Simulation summary

crystal, symmetry, case, theory, remark, atomic volume [Å^3/atom], experiment
trigonal BaBe2NiB2O6F2, P-3, -, PET-OMat-S (machine-learned potential), -, 10.4, -
CdMgZn3O5, P1, -2.4% uniaxial strain along [010], PBEsol, -, 12.5, -
rhombohedral Zn2V3MnO8, R-3m, +1.5% isotropic strain within the (0001) plane, MACE-MPA-0 (machine-learned potential), -, 11.4, -
tetragonal ZrRhAl5, P4/mmm, -, PBEsol, -, 16.7, -
tetragonal MoCrPt6, P4/mmm, -, SevenNet-l3i5 (machine-learned potential), -, 15.4, -
orthorhombic PbPd6Bi, Cmmm, atomic ordering with P4/mmm symmetry, PBEsol, -, 16.6, -
orthorhombic In4Se3, Pnnm, -, PBEsol, -, 27.0, -
monoclinic Na2AlNiO4, P2/m, -, r2SCAN, not the ground state, 9.5, -
cubic TaAu3, Pm-3m, -, r2SCAN, -, 17.7, -
tetragonal YRu4Si6, I-42m, -, PET-OMat-S (machine-learned potential), -, 16.3, -
orthorhombic Pt3Ni4, Immm, in the ferromagnetic phase, PBEsol, -, 12.5, -
Rb2CuAgHfTe4, C222, at 2 GPa, PET-OMat-S (machine-learned potential), -, 31.7, -
baddeleyite TiO2, -, +2% [010] uniaxial strain, PET-OMat-S (machine-learned potential), -, 10.0, unstrained TiO2 (P21/c): volume = 8.68 Å³/atom (diffraction)
orthorhombic Li2SiS3, Cmc21, -, r2SCAN, -, 19.5, -
BaGeAs2O8, C2/m, +1.6% biaxial strain in the (001) plane, PET-OMAD-S+D3(BJ) (machine-learned potential), -, 14.0, -
orthorhombic CuZnGa2, Cmcm, -, HSE12+SOC, -, 15.8, -
monoclinic Hf2Ag2ZnF14, C2/m, -, r2SCAN, -, 14.1, -
tetragonal GaIn4As2Sb3, I-4m2, -, vdW-DF2, -, 35.6, -
Hf2TiS4Se2, Cm, +1% biaxial strain in the (001) plane, MACE-MPA-0+D3(BJ) (machine-learned potential), -, 21.8, -
tetragonal Ga2TeSe4, I4/m, +2% [001] uniaxial strain, HSE06, -, 27.5, -
Cd2Hg4Se3S3, P1, +2% biaxial strain in the (010) plane, HSE06, -, 28.2, -
orthorhombic Ta5WMo6, Immm, -, HSE06, -, 16.3, -
rhombohedral Sc4PtAg2Ga, R-3m, -, r2SCAN, -, 19.0, -
rhombohedral W2Pt5Ge3Si5, R3m, -, PBEsol, -, 15.3, -